{"formula": "NiFe", "sg": "R-3m, #166", "xc": "GGA-PBEsol", "mean Fermi velocity [10⁵ m/s]": 3.617, "spin polarisation near the Fermi level [%]": -51.02, "largest spin moment on one atom [μB]": 2.460, "experimental value": "Fe0.5Ni0.5 (alloy, Fm-3m): ordered moment = 2.6 μB (for Fe, neutron diffraction and magnetometry)"}
{"formula": "CaSn", "sg": "Cmcm, #63", "xc": "GGA-PBEsol", "remark": "doubtful", "mean Fermi velocity [10⁵ m/s]": 3.898}
{"formula": "hcp nickel", "xc": "GGA-PBEsol", "remark": "doubtful", "mean Fermi velocity [10⁵ m/s]": 2.025}
{"formula": "NaPb3", "sg": "Pm-3m, #221", "xc": "GGA-PBEsol", "remark": "doubtful", "mean Fermi velocity [10⁵ m/s]": 5.998}
{"formula": "CrB-type strontium monosilicide", "sg": "Cmcm, #63", "xc": "PBE+rVV10L", "remark": "doubtful", "mean Fermi velocity [10⁵ m/s]": 3.588}
{"formula": "β-nickel hydride", "xc": "GGA-PBEsol", "mean Fermi velocity [10⁵ m/s]": 4.319}
{"formula": "L12 Pt3Zn", "sg": "Pm-3m, #221", "xc": "GGA-PBE", "remark": "doubtful", "mean Fermi velocity [10⁵ m/s]": 4.108}
{"formula": "PtCoGeSi", "sg": "P4mm, #99", "xc": "GGA-PBEsol", "mean Fermi velocity [10⁵ m/s]": 3.289}
{"formula": "ZrCl", "sg": "R-3m", "xc": "r²SCAN", "mean Fermi velocity [10⁵ m/s]": 2.353}
{"formula": "bcc gold", "xc": "GGA-PBEsol", "mean Fermi velocity [10⁵ m/s]": 14.06}
{"formula": "β-ZrSi", "sg": "Cmcm", "xc": "DFT-LDA", "remark": "doubtful", "mean Fermi velocity [10⁵ m/s]": 4.894}
{"formula": "L12 LuGa3", "xc": "GGA-PBEsol", "mean Fermi velocity [10⁵ m/s]": 7.909}
{"formula": "L12 Pd3Fe", "sg": "Pm-3m, #221", "xc": "GGA-PBEsol", "remark": "doubtful", "mean Fermi velocity [10⁵ m/s]": 2.735}
{"formula": "InAlNSb", "sg": "P3m1, #156", "xc": "DFT-LDA", "remark": "doubtful", "mean Fermi velocity [10⁵ m/s]": 3.939}
{"formula": "NiAg3", "sg": "Pm-3m, #221", "xc": "GGA-PBE", "mean Fermi velocity [10⁵ m/s]": 4.861}
{"formula": "L11 NiCu", "xc": "vdW-DF-C09", "mean Fermi velocity [10⁵ m/s]": 3.485}
{"formula": "AlNbN2", "sg": "R-3m, #166", "xc": "DFT-LDA", "remark": "doubtful", "mean Fermi velocity [10⁵ m/s]": 4.597}
{"formula": "ω-Zr", "sg": "P6/mmm", "xc": "GGA-PBEsol", "remark": "doubtful", "mean Fermi velocity [10⁵ m/s]": 2.986}
{"formula": "NbMo2", "sg": "P-3m1, #164", "xc": "WC", "remark": "doubtful", "mean Fermi velocity [10⁵ m/s]": 7.394}
{"formula": "Co2FeAl", "sg": "Fm-3m, #225", "xc": "GGA-PBEsol", "mean Fermi velocity [10⁵ m/s]": 5.974, "largest spin moment on one atom [μB]": 2.689, "experimental value": "CoFe0.5Al0.5 (Pm-3m): ordered moment = 2.68 μB (film, 10 nm, for Fe, 300 K, XMCD sum rules)"}
{"formula": "BaPb", "sg": "Cmcm, #63", "xc": "GGA-PBEsol", "remark": "doubtful", "mean Fermi velocity [10⁵ m/s]": 3.632}
{"formula": "L12 Au3Cu", "xc": "GGA-PBEsol", "mean Fermi velocity [10⁵ m/s]": 8.215}
{"formula": "PtCoO2 delafossite", "xc": "GGA-PBE", "mean Fermi velocity [10⁵ m/s]": 6.481}
{"formula": "L12 Cu3Pt", "xc": "PW91", "remark": "doubtful", "mean Fermi velocity [10⁵ m/s]": 5.910}
{"formula": "Ag (silver)", "xc": "revPBE+D3(BJ)", "mean Fermi velocity [10⁵ m/s]": 14.38}
{"formula": "AgCuAl2", "sg": "P4mm", "xc": "PBE+D3(BJ)", "remark": "doubtful", "mean Fermi velocity [10⁵ m/s]": 7.724}
{"formula": "AuAlSn2", "sg": "P-3m1, #164", "xc": "GGA-PBEsol", "remark": "doubtful", "mean Fermi velocity [10⁵ m/s]": 7.341}
{"formula": "SnCuO2", "sg": "P4mm, #99", "xc": "r²SCAN+SOC", "mean Fermi velocity [10⁵ m/s]": 4.335}
{"formula": "LaIn3", "sg": "Pm-3m, #221", "xc": "GGA-PBE", "remark": "doubtful", "mean Fermi velocity [10⁵ m/s]": 4.827}
{"formula": "hexagonal close-packed yttrium", "xc": "GGA-PBE", "remark": "doubtful", "mean Fermi velocity [10⁵ m/s]": 2.673}
{"formula": "Ag2GaSn", "sg": "P-6m2, #187", "xc": "GGA-PBE", "remark": "doubtful", "mean Fermi velocity [10⁵ m/s]": 9.191}
{"formula": "B2 IrAl", "sg": "Pm-3m", "xc": "GGA-PBE", "mean Fermi velocity [10⁵ m/s]": 4.662}